compound	space group	system	method	remark	result	measured
Co$_2$Si$_3$	P-3m1, #164	-	r²SCAN	-	net magnetic moment 0.00 μB/atom	-
Ca$_7$Ge$_3$N$_2$	I4/mmm, #139	(103) facet	r²SCAN	-	work function 2.46 eV	-
wolframite-type NiWO$_4$	-	-	HSE	-	volume 10.7 Å³/atom	volume 10.65 Å³/atom (diffraction)
Zr$_6$N	P-31m, #162	Al$_{i}$ defect	r²SCAN	with the framework broken	binding energy of one added Al atom -1.45 eV	-
Ba$_3$Mg$_2$Bi$_4$	C2/m, #12	-	r2SCAN+rVV10	-	calculated band gap 0.00 eV	-
Nd$_3$B$_2$N$_4$	Immm, #71	(121) facet	GGA-PBEsol	-	work function 2.30 eV	-
Sc2In4O9	P-3c1	-	r2SCAN's bands and phonons, by Fröhlich's formula	-	Fröhlich coupling α of the more strongly coupled carrier, with r2SCAN's phonons 2.7	-
K$_6$MnF$_8$	Fm-3m, #225	-	r2SCAN+U	the magnetic order is undecided	net magnetic moment 0.33 μB/atom	-
Mg$_8$Ir$_7$VF$_{48}$	R-3, #148	-	HSE	-	calculated band gap 2.14 eV	-
Ca$_3$IrO$_6$	R-3, #148	-	r²SCAN	-	volume 13.8 Å³/atom	-
HfZn$_8$Si$_7$Sb$_{16}$	I-4, #82	(103) facet	r²SCAN	may be polar	surface energy 0.64 J/m2	-
Zr$_4$O$_5$N$_2$	I4cm, #108	-	r2SCAN+rVV10	-	bulk modulus 233 GPa	-
Pb$_2$WO$_5$	C2/m, #12	(20-1) facet, against: InP	band alignment (HSE06, as a correction to r2SCAN+U)	-	barrier for electrons from InP by HSE06 1.31 eV; barrier for holes from InP by HSE06 1.33 eV; limiting barrier from InP by HSE06 1.31 eV	-
Ga$_{12}$Al$_4$P$_{15}$N	R3m, #160	-	r2SCANh	-	net magnetic moment 0.00 μB/atom	-
CNS$_2$F$_5$	P-1, #2	-	DD-RSH-CAM	-	calculated excess of the least direct gap over the band gap by DD-RSH-CAM 0.08 eV	-
SrAl$_2$Sb$_2$O$_7$	R32, #155	-	DD-r2SCANH with spin-orbit coupling	-	calculated band gap 5.67 eV	-
TiCoNi$_2$	Amm2, #38	(011) facet	r²SCAN	-	surface energy 2.57 J/m2	-
allabogdanite (Fe$_2$P)	Pnma, #62	-	r²SCAN	-	density 7.12 g/cm³; energy above competing phases 7 meV/atom; cohesive energy 4.56 eV/atom; states at Fermi level 0.23 per eV per atom	density 6.86 g/cm³ (allabogdanite)
Ca4In2N	I41/amd	(105) surface	r²SCAN	-	surface energy 0.91 J/m2	-
LaRh$_6$GaGe$_3$	P-6m2, #187	-	r²SCAN	-	bulk modulus 186 GPa	-
Ba3Mn2O8	R-3m	-	r2SCAN+U	-	calculated least direct gap 2.17 eV	-
Hg2BeTe3	Cmc21	-	r²SCAN	-	formation energy -0.27 eV/atom	-
YAlN2	Pmc21	-	r²SCAN	-	density 4.32 g/cm³; energy above competing phases 234 meV/atom; cohesive energy 5.88 eV/atom	-
MnGa$_4$O$_8$	C2/m, #12	-	r²SCAN	the magnetic order is undecided	largest atomic moment 2.50 μB; magnetisation 0.25 T; lead of parallel spins over the best other order 0.0 meV per magnetic atom	-